{"compound": "ScInGaN3", "space_group": "P3m1, #156", "method": "SCAN", "theoretical lowest direct bandgap [eV]": 2.137}
{"compound": "chalcopyrite MgSnAs2", "method": "DFT-PBEsol", "theoretical lowest direct bandgap [eV]": 0.478}
{"compound": "chalcopyrite MgSiAs2", "space_group": "I-42d", "system": "at 1 GPa", "measured": "MgSiAs2 (I-42d) at ambient pressure: optical gap = 1.83 eV (at an unstated temperature)", "method": "DFT-HSE06", "theoretical lowest direct bandgap [eV]": 1.768}
{"compound": "NaAgAl2S4", "space_group": "I-4", "system": "+2% biaxial strain in the (001) plane", "method": "DFT-HSE06", "theoretical lowest direct bandgap [eV]": 3.742, "energy relative to the unstrained structure [meV atom⁻¹]": 2.505, "mean in-plane stress σ_∥ (positive = tensile) [GPa]": 0.902}
{"compound": "CsLiCdTe2", "space_group": "I-4m2, #119", "method": "RS-DDH", "theoretical lowest direct bandgap [eV]": 2.541}
{"compound": "chalcopyrite silver indium diselenide", "space_group": "I-42d, #122", "system": "uniaxial ε_[110] = -4.5%, ε_⊥ = 0", "measured": "unstrained AgInSe2 (chalcopyrite, I-42d): band gap = 1.24 eV (300 K)", "method": "DFT-HSE06", "theoretical lowest direct bandgap [eV]": 1.013, "energy relative to the unstrained structure [meV atom⁻¹]": 13.64, "uniaxial stress σ (positive in tension) [GPa]": -3.474}
{"compound": "ordered Sn0.25Si0.75", "space_group": "Pmmn, #59", "system": "-1.5% uniaxial strain parallel to [010]", "method": "DFT-HSE06", "theoretical lowest direct bandgap [eV]": 0.970}
{"compound": "Ba4Zr3O10", "space_group": "I4/mmm, #139", "method": "HISS", "theoretical lowest direct bandgap [eV]": 5.777, "G_Hill [GPa]": 83.18, "Hill Young's modulus E_H [GPa]": 210.1, "c11 [GPa]": 293.5, "c12 [GPa]": 77.07, "c13 [GPa]": 81.86}